PBEsol gives ordered Sn0.5Si0.25Ge0.25O2 (I-4m2) a calculated band gap Eg of 1.65 eV.

SCAN0 gives ZnNa2SiS2Se2 (Fmm2) (+1.2% (010) biaxial strain) a calculated band gap Eg of 3.00 eV.

HSE06+D3(BJ) predicts that ordered InSe0.75S0.25 (Cm) has a calculated band gap Eg of 1.27 eV.

r2SCAN+D3(BJ) gives CuI (Cmme) a calculated band gap Eg of 1.78 eV. Measurements on CuI (sphalerite, F-43m) find a band gap of 2.95 eV (298 K, direct).

HSE06 gives Mg3ZnSTe3 (R3m) a calculated band gap Eg of 2.47 eV.

r2SCANh gives ZnTe (P6422) a calculated band gap Eg of 1.55 eV. As measured, ZnTe (cubic, F-43m) has a band gap of 2.26 eV (300 K).

HSE06 predicts that AsNO (Cc) has a calculated band gap Eg of 4.23 eV.

HSE06+D3(BJ) gives SbP3O4F4 (P1) a calculated band gap Eg of 4.44 eV.

HSE06 predicts that Ba3SrNb2O9 (P-3m1) (+2% uniaxial strain along [11-20]) has a calculated band gap Eg of 4.36 eV.

OFR2 gives ordered Ge0.5Si5.5C (R3m) a calculated band gap Eg of 0.00 eV.

LDA predicts that ordered MgS0.5Se0.5 (P-4m2) has a calculated band gap Eg of 2.61 eV.

LDA predicts that Al2GaN3 (I-4m2) (-1% (001) biaxial strain) has a calculated band gap Eg of 3.14 eV. Experimentally, Al2GaN3 (alloy, P63mc) has a band gap of 4.87 eV (film, optical transmittance and reflectance).

PBEsol+DMFT gives AlCoMnTa (F-43m) (P = 4.5 GPa) a calculated band gap Eg of 0.00 eV.

r2SCAN gives γ-Ge3N4 (+2% uniaxial deformation along [001], cell otherwise fixed) a calculated band gap Eg of 2.48 eV.

r2SCAN gives PbBaF6 (R-3m) (constrained to the BaSnF6 lattice) a calculated band gap Eg of 3.96 eV.

r2SCAN+SOC gives NbTaBaO6 (Cm) (uniaxially strained by +0.75% along [001]) a calculated band gap Eg of 4.09 eV.

optB88-vdW gives ordered TiTaSi0.25Ge0.75 (Amm2) (-2.4% (100) biaxial strain) a calculated band gap Eg of 0.00 eV.

GW (G0W0@r2SCAN) predicts that rock-salt CdS (Fm-3m) (+0.5% uniaxial strain along [110]) has a calculated band gap Eg of 1.21 eV. In experiments on unstrained CdS (hexagonal (greenockite)), the band gap is 2.42 eV (direct).

HSE06 gives Sn2Pb3MgSe6 (P3m1) ([11-20], [1-100] shear strain component = +5.4%) (remark: doubtful: the cells may differ in a second way, such as a distortion that only some of them made, so their differences needn't come from the stated change) a calculated band gap Eg of 0.21 eV.

GW (G0W0@PBEsol) gives ordered MgSe0.5Te0.5 (P3m1) a calculated band gap Eg of 3.03 eV.

HSE06 gives WNb3 (Pm-3n) ([001], [110] shear strain component = +3.38%) a calculated band gap Eg of 0.00 eV.

HISS predicts that ReRhCoSi (F-43m) has a calculated band gap Eg of 0.00 eV.

r2SCAN predicts that half-Heusler RuTaSb has a calculated band gap Eg of 0.85 eV.

r2SCAN predicts that CsRbIn2I6 (Cm) (on the lattice of CsRbIn2Br6) has a calculated band gap Eg of 2.27 eV.

HLE17 predicts that CuLaBaO4 (I4mm) (+2% (001) biaxial strain) has a calculated band gap Eg of 0.00 eV.

HSE06 predicts that Zr2HfS3Se3 (P3m1) has a calculated band gap Eg of 1.31 eV.

MN15 gives ordered Cu2ZrSe1.5S1.5 (Cm) (-4.5% (001) biaxial strain) a calculated band gap Eg of 2.44 eV.

GLLB-SC gives antifluorite Mg2Si (uniaxially strained by +2% along [111]) a calculated band gap Eg of 0.58 eV. In the lab, unstrained Mg2Si (antifluorite, Fm-3m) shows a band gap of 0.77 eV (0 K).

HSE06 gives Al3RuFe2 (P4/mmm) (remark: doubtful: it relaxed to a cell whose proportions differ from the given one's by over 8%) a calculated band gap Eg of 0.00 eV.

TM gives AlGaBAs3 (P3m1) a calculated band gap Eg of 0.39 eV.

HSE06 gives ZnPd5As (P4/mmm) (on the lattice of MgPd5As) a calculated band gap Eg of 0.00 eV.

r2SCAN gives PbZn5 (R32) a calculated band gap Eg of 0.00 eV.